Calculated properties

[vdW-DF-cx] 2H-TaSe2 (P63/mmc): enthalpy of formation = -0.8 eV/atom
[r2SCAN] rhombohedral scandium hafnium niobium carbide (Sc2Hf5Nb3C10) (No. 166): shear modulus = 193 GPa, Young modulus = 459 GPa
[r2SCAN+rVV10] CuMg8Hg6MoTe16 (Cm): cell volume per atom = 33 Å3/atom
[r2SCAN] chalcopyrite-type CuPN2: ε_∞ (r2SCAN) = 5.99
[r2SCAN] tetragonal Mn-Fe-Ni-Cd compound Mn2FeNi4Cd4 (No. 123): average surface energy γ_avg of the Wulff particle = 0.93 J/m^2, percentage area of the main crystallographic form in the equilibrium habit = 53 %, flatness of the Wulff construction = 1, sphericity of the Wulff shape = 0.91, formation energy of a 5 nm nanoparticle = 0.245 eV/atom
[HSE06] AuZn16Ge8Si8As31 (P1): calculated energy gap including spin-orbit interaction = 0.93 eV, mass per unit volume = 5.09 g cm⁻³, E_hull (compound itself excluded from the hull) = 20 meV/atom
[r2SCAN+rVV10] Li3MgGa4O7N (Cm): cell volume per atom = 9 Å3/atom
[r2SCAN] trigonal Nb2CSe2 (No. 164): bulk elastic modulus = 52 GPa
[r2SCAN+U] monoclinic NaMo2(PO4)3 (No. 5): enthalpy of formation = -2.4 eV/atom
[r2SCAN] rhombohedral Ca-Ir compound Ca6Ir (No. 148): bulk elastic modulus = 18 GPa
[r2SCAN] SrCoGa6 (P4/mmm), (102) surface, no spin: workfunction = 4.1 eV
[r2SCAN] orthorhombic HfZrTiSi4SbSe (No. 38): mass per unit volume = 6.61 g cm⁻³, E_hull (compound itself excluded from the hull) = 16 meV/atom, cohesion energy = 5.26 eV/atom, total density of states (TDOS) at E_F = 0.19 per eV per atom
[r2SCAN] Ni2Pd4Zn5Sb2 (R-3m), (0001) surface, slab: large: hydrogen adsorption energy calculated with the r²SCAN functional = 0.25 eV, E_ads of CO (r2SCAN) = -0.50 eV, r²SCAN adsorption energy difference ΔE_H − ΔE_CO = 0.76 eV
[HSE06] orthorhombic lanthanum protactinium oxide (La3PaO7) (No. 63): calculated minimum direct band gap = 4.73 eV
[revTPSS] orthorhombic Y-Sc-Ni compound Y2ScNi (No. 62): mass per unit volume = 4.92 g cm⁻³, total density of states (TDOS) at E_F = 1.06 per eV per atom
[r2SCANh] triclinic yttrium palladium gallium oxide (Y16PdGa15O48) (No. 2): calculated band gap = 1.9 eV
[r2SCAN] trigonal Ca26ThC27Se9 (20-21) surface (No. 156): E_surf = 0.8 J/m^2
[r2SCAN] orthorhombic Ta-Sn compound TaSn2 (011) surface (No. 70): E_surf = 1.1 J/m^2
[r2SCAN+rVV10] orthorhombic cadmium beryllium telluride (CdBeTe2) (No. 33): smallest principal value of the conduction-band effective mass tensor = 0.19 m_e, maximum directional electron effective mass = 1.34 m_e, splitting between the lowest and next conduction bands at the conduction band minimum = 0.02 eV, minimum energy separation to the next conduction band for states near the CBM = 0.00 eV, abs(E_c↑ − E_c↓) = 0.00 eV, hole effective mass in the lightest direction = 0.50 m_e
[r2SCAN] rhombohedral potassium lanthanum iridium oxide (K3LaIr6O19) (No. 146): mass per unit volume = 6.93 g cm⁻³, E_hull (compound itself excluded from the hull) = 25 meV/atom, cohesion energy = 4.82 eV/atom, total density of states (TDOS) at E_F = 0.27 per eV per atom
[r2SCAN] orthorhombic hafnium oxide (HfO2) (No. 62): cell volume per atom = 14 Å3/atom [experiment: HfO2 (P21/c): volume = 11.53 Å³/atom (diffraction)]
[HSEsol] Cu2HgSnTe4 (I-42m): net magnetic moment μ = 0.0 μB/atom
[r2SCAN] trigonal gold hafnium telluride (AuHf4Te8) (No. 164), (0001) surface: E_surf = 0.1 J/m^2
[r2SCAN] monoclinic platinum silver fluoride (Pt8Ag14F) (No. 10): enthalpy of formation = -0.1 eV/atom
[r2SCAN] monoclinic Nb-Cu-Au-In compound NbCuAu7In (001) surface (No. 8): E_surf = 0.9 J/m^2
[RPBE] orthorhombic titanium zinc nitride (Ti2ZnN) (No. 63), slab: large: RPBE adsorption energy of H = -0.47 eV
[r2SCAN] tetragonal Ba2CaZrH2O4 (No. 127): enthalpy of formation = -2.6 eV/atom
[DD-r2SCANH with spin-orbit coupling] monoclinic LaTaO4 (P21/c): E_g^dir − E_g (DD-r2SCANH) = 0.09 eV
[r2SCAN] monoclinic hafnium zirconium oxide (Hf2ZrO) (No. 9), (010) surface: E_surf = 2.0 J/m^2
[r2SCAN+rVV10] trigonal KSm2AsS2 (No. 164), neutral V_S center, S-rich limit: energy of formation = 4.6 eV
[HSE06] tetragonal Mg-Nb-Ir-Zn compound MgNb2Ir2Zn3 (No. 122): calculated band gap = 0.8 eV
[r2SCAN] ScAsS (P4/nmm): net magnetic moment μ = 0.0 μB/atom